DFT results

Ba2AgSbO6 in I4/m, +2.4% uniaxial strain along [001], other dimensions held by GGA-PBEsol → theoretical smallest direct gap 0.970 eV
monoclinic tetrafluorobenzene in P2_1/c, at 2 GPa by HSE06+D3(BJ) → theoretical smallest direct gap 5.310 eV
orthorhombic carbon ditelluride in Pbcn, (001) biaxial strain, ε = +1.6% by GW (G₀W₀@r2SCAN) → theoretical smallest direct gap 2.546 eV
monoclinic ScAgSe2 in C2/m by sX-LDA → theoretical smallest direct gap 1.938 eV
orthorhombic CdAlNO in Pmc2_1, lattice parameters set to ZnAlNO values by HSE06 → theoretical smallest direct gap 3.358 eV, hole eff. mass (directional harmonic avg.) 0.924 mₑ
trigonal Ca2HgO3 in P-3m1 by LC-ωPBE → theoretical smallest direct gap 8.091 eV
tetragonal Zn5In2Se8 in I-4m2 by r2SCAN0 → theoretical smallest direct gap 2.861 eV
C6FI2N3O6 in C2 by rev-vdW-DF2 → theoretical smallest direct gap 2.125 eV
trigonal SiSn in P3m1 by GGA-PBEsol → theoretical smallest direct gap 0.301 eV
stannite CZGSe, (110) biaxial strain, ε = +0.75% by PBE0-1/3 → theoretical smallest direct gap 2.163 eV, ΔE vs. the undeformed cell 0.954 meV atom⁻¹, mean in-plane stress (negative in compression) 0.923 GPa; vs experiment: unstrained Cu2ZnGeSe4 (I-4): band gap = 1.38 eV (powder, diffuse reflectance)
monoclinic Mo3S4Se2 in Cm, (001) biaxial strain, ε = +1.5% by HSE06+D3 → theoretical smallest direct gap 1.933 eV, ΔE vs. the undeformed cell 3.191 meV atom⁻¹, mean in-plane stress (negative in compression) 1.695 GPa
monoclinic AgNCO in Cm by DD-r2SCANH → theoretical smallest direct gap 4.972 eV
ilmenite zinc metastannate by mBJ → theoretical smallest direct gap 3.416 eV; vs experiment: optical gap = 3.7 eV (at an unstated temperature, by optical absorption)
rhombohedral barium tin oxide in R-3m by HSE06 → theoretical smallest direct gap 4.150 eV, G_Hill 37.86 GPa, Young's modulus (Voigt–Reuss–Hill average) 101.3 GPa, C11 174.6 GPa, C12 61.41 GPa, C13 58.42 GPa; vs experiment: BaSnO3 (Pm-3m): shear modulus = 99.9 GPa (ceramic, 298 K, 95% dense), Young's modulus = 244 GPa (ceramic, 298 K, 95% dense); BaSnO3 (cubic perovskite, Pm-3m): smallest direct gap = 3.5 eV (approximate)
Sn3SiS4Se4 in P2/m by HSE06+D3 → theoretical smallest direct gap 1.794 eV
monoclinic calcium pyrotantalate in C2/m by SCAN → theoretical smallest direct gap 5.216 eV
rhombohedral Cd3HgSe4 in R3m by r²SCAN → theoretical smallest direct gap 0.404 eV
triclinic C9H5N in P-1 by HISS → theoretical smallest direct gap 4.279 eV
rhombohedral Pb5SnZnS7 in R3m by OFR2 → theoretical smallest direct gap 0.748 eV
orthorhombic aluminium arsenate in C222_1 by HSE06 → theoretical smallest direct gap 6.197 eV, hole eff. mass (directional harmonic avg.) 2.546 mₑ
rhombohedral Sn2HfGeO6 in R3 by HSE12 → theoretical smallest direct gap 3.929 eV
tetragonal Pb2ZnGe2O7 in P-42_1m, at 9 GPa by GGA-PBEsol → theoretical smallest direct gap 1.903 eV
β-krypton difluoride by r2SCAN+D3(BJ) → theoretical smallest direct gap 3.412 eV
tetragonal CuAl2PS2 in I-4m2 by HSE12 → theoretical smallest direct gap 2.666 eV